DFT results

Task: estimate the WC result for cubic Bi1 Cu1 Li2 (#225) (under an applied pressure of 16 GPa).
Answer: volume 13 Å³/atom

Q: What does PBE+D3(BJ) give for CaFCl (P63/mmc)?
A: The volume is 18 Å³/atom.
When CaFCl (P4/nmm) is measured, the volume is 17.23 Å³/atom (diffraction).

Q: What does DFT (r2SCAN) give for trigonal O3 Sn1 Zn2 (#156)?
A: The volume is 14 Å³/atom.

Q: What does DFT (r2SCAN) give for TiMn2 Laves phase (remark: doubtful)?
A: The volume is 15 Å³/atom.
In experiments on it, the volume is 13.27 Å³/atom (diffraction).

Q: What does PET-MAD-S 1.6 (machine-learned potential) give for WMoGeSi3 (P4mm) (+2.4% biaxial strain in the (001) plane)?
A: The volume is 14 Å³/atom.

Q: What does DFT (PBEsol) give for tetragonal ordered Ge0.2Sn0.8S0.4Te0.6 (#107) (under an applied pressure of 0.5 GPa)?
A: The volume is 27 Å³/atom.

Q: What does DFT (LDA) give for SnGe3 (P-4m2)?
A: The volume is 25 Å³/atom.

Q: What does DFT (LDA) give for tetragonal ordered In0.5Ga0.5Se0.5Te0.5 (#132)?
A: The volume is 26 Å³/atom.

Task: estimate the MACE-MPA-0 (machine-learned potential) result for rhombohedral ordered Al1.5Ga0.5O3 (#148).
Answer: volume 9 Å³/atom

Task: estimate the PET-OMat-S (machine-learned potential) result for HfTa2NbN4 (P-6m2).
Answer: volume 11 Å³/atom

Task: estimate the SevenNet-l3i5 (machine-learned potential) result for orthorhombic Nb1 O4 V1 (#65) (+2% isotropic strain within the (010) plane).
Answer: volume 12 Å³/atom

Q: What does SevenNet-l3i5 (machine-learned potential) give for tetragonal ordered Ta0.75Nb0.25Ru (#139) (under an applied pressure of 8 GPa)?
A: The volume is 16 Å³/atom.

Q: What does DFT (LDA) give for cubic Ag1 Cu2 Sb1 (#216)?
A: The volume is 16 Å³/atom.

Task: estimate the DFT (PBE) result for hexagonal Cd2 Te3 Zn1 (#186).
Answer: volume 34 Å³/atom

Q: What does DFT (LDA) give for trigonal Al2 N1 P1 (#156) (under an applied pressure of 6 GPa)?
A: The volume is 14 Å³/atom.

Q: What does MACE-MPA-0 (machine-learned potential) give for monoclinic Nb3 Pt4 Si4 W1 (#6)?
A: The volume is 15 Å³/atom.